DFT results

Ni2PtFe [Pmmm] by SevenNet-l3i5 (machine-learned potential) (remark: without LO-TO splitting) -> highest-frequency Γ mode without LO–TO splitting 221 cm^-1
Mo5Nb [P2/m] by PET-MAD-S 1.6 (machine-learned potential) (remark: without LO-TO splitting) -> highest-frequency Γ mode without LO–TO splitting 221 cm^-1
Al2B2As3Sb [Cm] by GGA-PBEsol (remark: without LO-TO splitting) -> highest-frequency Γ mode without LO–TO splitting 613 cm^-1
Zr2HfCN2 [I4mm] by SevenNet-0 (machine-learned potential) (remark: without LO-TO splitting) -> highest-frequency Γ mode without LO–TO splitting 573 cm^-1
AlGa4P2As3 [R3m] by PET-OMat-S+D3(BJ) (machine-learned potential) (remark: without LO-TO splitting) -> highest-frequency Γ mode without LO–TO splitting 441 cm^-1
MoGeSi [Cmcm] by MACE-MPA-0 (machine-learned potential) (remark: without LO-TO splitting) -> highest-frequency Γ mode without LO–TO splitting 340 cm^-1
B3N2P [P3m1] by GGA-PBEsol (remark: without LO-TO splitting) -> highest-frequency Γ mode without LO–TO splitting 1051 cm^-1
Co3Mn [Pmmm] by PET-OMat-S (machine-learned potential) (remark: without LO-TO splitting) -> highest-frequency Γ mode without LO–TO splitting 244 cm^-1
Co2FeMn [P4mm] by GGA-PBEsol (remark: doubtful; without LO-TO splitting) -> highest-frequency Γ mode without LO–TO splitting 245 cm^-1
HfZrN2 [P-6m2] by GGA-PBEsol (remark: without LO-TO splitting) -> highest-frequency Γ mode without LO–TO splitting 656 cm^-1
SnCdNa2Se4 [C2/m] by GGA-PBEsol (remark: without LO-TO splitting) -> highest-frequency Γ mode without LO–TO splitting 205 cm^-1
SnPb2S2Se [P3m1] by GGA-PBE (remark: without LO-TO splitting) -> highest-frequency Γ mode without LO–TO splitting 220 cm^-1
Ag2Li [P2/m] by GGA-PBEsol (remark: without LO-TO splitting) -> highest-frequency Γ mode without LO–TO splitting 349 cm^-1
PtPdSe2S2 [P21/c] by PET-MAD-S 1.6 (machine-learned potential) (remark: doubtful: it relaxed to a cell whose proportions differ from the given one's by over 8%; without LO-TO splitting) -> highest-frequency Γ mode without LO–TO splitting 441 cm^-1
PdCoGeSi [P4mm] by MACE-MPA-0 (machine-learned potential) (remark: without LO-TO splitting) -> highest-frequency Γ mode without LO–TO splitting 327 cm^-1
In4GaAs5 [Imm2] by GGA-PBE (remark: without LO-TO splitting) -> highest-frequency Γ mode without LO–TO splitting 231 cm^-1; vs measured: In0.8Ga0.2As (alloy, F-43m): highest zone-centre phonon 250 cm⁻¹ (far-infrared reflectivity)